First-principles data

ZnCd$_{2}$MgSe$_{4}$ (R3m); r2SCAN; mean atomic volume: 27 Å^3/atom
ordered PbSe$_{0.8}$Te$_{0.2}$ (R$\bar{3}$m), under 4 GPa; HISS; mean atomic volume: 28 Å^3/atom
TiCdAg$_{2}$Se$_{2}$Te$_{2}$ (Fmm2); HSE06; mean atomic volume: 30 Å^3/atom
gallium monoxide (GaO) (Imm2), uniaxial strain ε = +0.5% along [010]; LAK; mean atomic volume: 16 Å^3/atom
Al$_{2}$InAs$_{3}$ (Imm2), under biaxial strain of -2.4% in the (001) plane; GFN1-xTB (tight binding); mean atomic volume: 22 Å^3/atom
Al$_{3}$PAsSb (P3m1), under biaxial strain of +0.8% in the (11$\bar{2}$0) plane; r2SCAN; mean atomic volume: 24 Å^3/atom
InKO$_{2}$ (P6$_{3}$/mmc), under biaxial strain of +2% in the (11$\bar{2}$0) plane; HSE06; mean atomic volume: 15 Å^3/atom
cuprite (cuprous oxide); r2SCAN+rVV10; mean atomic volume: 13 Å^3/atom; vs measured: volume = 12.96 Å³/atom (diffraction)
CuMoHf$_{2}$ (Fm$\bar{3}$m); r2SCAN; mean atomic volume: 17 Å^3/atom
NaBeP (P-6m2); HSE06; mean atomic volume: 17 Å^3/atom
Ni$_{2}$TaB$_{2}$ (I4/mmm); rVV10; mean atomic volume: 10 Å^3/atom
PbSnAu$_{2}$Ag$_{2}$O$_{4}$ (C2), under biaxial strain of +0.5% in the (001) plane; PET-MAD-S 1.6 (machine-learned potential); mean atomic volume: 17 Å^3/atom
AuNb$_{3}$ (P4/mmm); MS2; mean atomic volume: 18 Å^3/atom; vs measured: AuNb3 (Pm-3n): volume = 17.66 Å³/atom (diffraction)
Cu2ZnSiS4 (Pmn21), +2.25% uniaxial strain along [001]; PET-MAD-S 1.6 (machine-learned potential); mean atomic volume: 18 Å^3/atom; vs measured: unstrained Cu2ZnSiS4 (Pmn21): volume = 18.26 Å³/atom (296 K, diffraction)
CsRb2BiF6 (R3); PBEsol; mean atomic volume: 23 Å^3/atom
CdAg$_{2}$GeSe$_{2}$Te$_{2}$ (C2), uniaxial strain ε = +0.5% along [010]; r2SCAN; mean atomic volume: 29 Å^3/atom
SrPdCuGe2 (I-4m2); LDA; mean atomic volume: 18 Å^3/atom
ordered Zr$_{0.5}$Ti$_{0.5}$S$_{2}$ (Imma); LDA; mean atomic volume: 20 Å^3/atom
CdMgSTe (P3m1); r2SCAN; mean atomic volume: 29 Å^3/atom
Y$_{2}$O$_{2}$ClI (P4mm); WC; mean atomic volume: 20 Å^3/atom
Cu$_{2}$K$_{2}$SeS (C2/m); HSE06; mean atomic volume: 23 Å^3/atom
PdBr4 (I41md); PET-MAD-S 1.6 (machine-learned potential); mean atomic volume: 27 Å^3/atom
CuGePSe (R3m); SevenNet-0 (machine-learned potential); mean atomic volume: 21 Å^3/atom
SnHg$_{2}$GeP$_{4}$ (I$\bar{4}$); LDA; mean atomic volume: 23 Å^3/atom
AlB2-type CrB2 (P6/mmm), +2.25% biaxial strain in the (11-20) plane; MACE-MPA-0 (machine-learned potential); mean atomic volume: 8 Å^3/atom; vs measured: unstrained CrB2 (P6/mmm): volume = 7.82 Å³/atom (diffraction)
Mg$_{3}$PI$_{3}$ (Pm); r2SCAN; mean atomic volume: 35 Å^3/atom
ordered Al$_{0.5}$Ga$_{0.5}$N (Pmc2$_{1}$); r2SCAN; mean atomic volume: 11 Å^3/atom
WTi$_{2}$B$_{2}$ (P4/mbm); PET-MAD-S 1.6 (machine-learned potential); mean atomic volume: 12 Å^3/atom
AgNa$_{2}$Au (I$\bar{4}$m2); PET-MAD-S 1.6 (machine-learned potential); mean atomic volume: 20 Å^3/atom
tungstenite (tungsten disulfide) (P6$_{3}$/mmc); rev-vdW-DF2; mean atomic volume: 18 Å^3/atom; vs measured: volume = 17.68 Å³/atom (diffraction)
NaAlS2 (P-3m1); PBEsol; mean atomic volume: 18 Å^3/atom
SnMgPb$_{2}$Se$_{4}$ (P2/m); HSE06; mean atomic volume: 27 Å^3/atom